Simulation summary

Task: estimate the PBEsol result for kesterite CZTSe (I4̄, #82).
Answer: volume per atom 22.7 Å^3/atom
In the lab, Cu2ZnSnSe4 (I-42m) shows a volume of 22.93 Å³/atom (diffraction).

Task: estimate the r2SCAN result for MoNbS₄ (P6̄m2, #187).
Answer: DOS within ~0.2 eV of E_F 0.440 states/eV per atom

Q: What does LAK give for Hf2Si4C3Ge3 (P3m1)?
A: The DOS within ~0.4 eV of E_F is 0.344 states/eV per atom.

Q: What does PET-OMat-S (machine-learned potential) give for GeSi₂O₆ (C222, #21) (+1% axial strain in the [001] direction)?
A: The volume per atom is 14.9 Å^3/atom.

Task: estimate the PBE+U result for MnCuMg₆O₈ (P4/mmm, #123).
Answer: a-axis length 4.273 angstrom and unit-cell parameter c 8.595 angstrom

Task: estimate the PBE result for Ru₂SrBaO₆ (Imm2, #44).
Answer: largest Ru–ligand distance in the first coordination shell 2.027 angstrom

Task: estimate the PBE+D3(BJ) result for CaF2 (P42/mnm).
Answer: energy difference ΔE with respect to the Pnma phase 63.95 meV per atom

Q: What does PBEsol give for RuZnP₂ (R3m, #160)?
A: The mass per unit volume is 5.149 g/cc, the mean nearest-neighbour distance is 2.260 angstrom, the a-axis length is 3.722 angstrom, the unit-cell parameter c is 18.42 angstrom and the mean bond length between the Zn site and its 4 nearest neighbours is 2.336 angstrom.

Task: estimate the r2SCAN result for indium(III) fluoride (InF₃) (R3̄c, #167) (P = 12 GPa).
Answer: volume per atom 12.0 Å^3/atom
Experimentally, InF3 (R-3c) at ambient pressure has a volume of 15.19 Å³/atom (diffraction).

Q: What does r2SCAN give for tantala (Ta₂O₅) (Cm, #8)?
A: The volume per atom is 12.9 Å^3/atom.
In the lab, Ta2O5 (Pmmm) shows a volume of 12.73 Å³/atom (diffraction).

Q: What does r2SCAN give for Ga₃P₂As (I4̄m2, #119)?
A: The θ_D from elastic constants is 401.6 K.

Task: estimate the r2SCAN result for rock-salt SnAs (Fm-3m) (at 3 GPa).
Answer: DOS within ~0.2 eV of E_F 0.291 states/eV per atom and average Fermi velocity 15.69 10⁵ m/s

Q: What does LAK give for BiSbSeTe2 (Cm) (remark: doubtful: it includes the strain energy of another functional's geometry)?
A: The ΔE relative to the C2/m ordered structure (56% unlike pairs) is 3.061 meV per atom.

Q: What does HSE06 give for a 2D sheet of Sn₂TiZrS₈ (isotropic in-plane strain of +1.5%)?
A: The conduction band minimum below the vacuum level is 6.16 eV.

Q: What does PBE give for Ca2TiNbO6 (P4/mmm)?
A: The ΔE_f is -2.95 eV per atom.

Task: estimate the rSCAN result for ZnMgO₂ (P3m1, #156) (under biaxial strain of +1.5% in the (0001) plane).
Answer: strain energy 3.022 meV per atom and mean in-plane stress (negative in compression) 2.829 GPa